Computed values

[GFN1-xTB (tight binding)] rock salt GaN (Fm-3m, No. 225): cell volume per atom = 11.0 A^3/atom; vs measured: GaN (P63mc): volume 11.52 Å³/atom (diffraction)
[PBEsol+DMFT] tetragonal CaNiGa6 (P4/mmm, No. 123), lattice fixed to that of CaAuGa6: largest long-lived d-shell local moment in the paramagnetic state = 0.047 Bohr magnetons, largest instantaneous d-electron local moment = 0.975 Bohr magnetons, quasiparticle mass enhancement = 1.066
[BEEF-vdW] LaGa6Al (P4/mmm): cell volume per atom = 20.9 A^3/atom
[PBEsol] antiperovskite Sr3PbO: cell volume per atom = 26.8 A^3/atom; vs measured: volume 27.32 Å³/atom (diffraction)
[r2SCAN] tetragonal MgTl2SiSe4 (I-42m, No. 121): theoretical E_g (direct) = 1.054 eV
[HISS] WRu2Ni (I4/mmm) (remark: doubtful: it relaxed to a cell whose proportions differ from the given one's by over 8%; without LO-TO splitting): highest optical phonon frequency at Γ = 251 cm^-1
[PBEsol] cubic ScPtPdIn (F-43m, No. 216): cell volume per atom = 17.1 A^3/atom
[r2SCAN] monoclinic Fr3Cs3H2Cl4 (C2/m, No. 12): lowest zone-centre optic mode frequency (negative when imaginary) = 24.91 cm^-1, average high-frequency dielectric constant = 2.528, directionally averaged long-wavelength refractive index = 1.590
[SG4] Cs2Li3At5 (C2/m), +2.4% biaxial strain in the (100) plane: theoretical E_g (direct) = 2.808 eV
[PET-OMat-S (machine-learned potential)] trigonal Cd3Zn3S2Se4 (P3m1, No. 156): stiffness matrix element C44 = 18.21 GPa, Voigt-Reuss-Hill Poisson ratio ν_VRH = 0.325, longitudinal sound velocity v_l (polycrystalline) = 3.986 km/s, transverse elastic wave velocity in the polycrystal = 2.029 km/s, θ_D from elastic constants = 230.1 K
[HSE06] trigonal MgCdSSe (P3m1, No. 156): theoretical band gap E_g = 2.25 eV
[HSE06] rhombohedral B5PAsSb3 (R3m, No. 160), +1.5% biaxial strain parallel to (10-10), zero out-of-plane strain (remark: without LO-TO splitting): highest optical phonon frequency at Γ = 742 cm^-1
[r2SCAN] tetragonal HfTiAu2 (P4mm, No. 99), under 2.5 GPa pressure: density of states within about 0.2 eV of the Fermi energy = 0.482 states/eV per atom, average Fermi velocity = 4.649 10⁵ m/s
[TM] tetragonal MgIr2Ga (P4/mmm, No. 123): density of states within about 0.2 eV of the Fermi energy = 0.266 states/eV per atom
[GAM] L12 VPt3, uniaxially strained by -1.5% along [001]: lowest zone-centre optic mode frequency (negative when imaginary) = 125.5 cm^-1
[PET-OMAD-S (machine-learned potential)] hexagonal VCoGe (P63/mmc, No. 194): lowest zone-centre optic mode frequency (negative when imaginary) = 114.5 cm^-1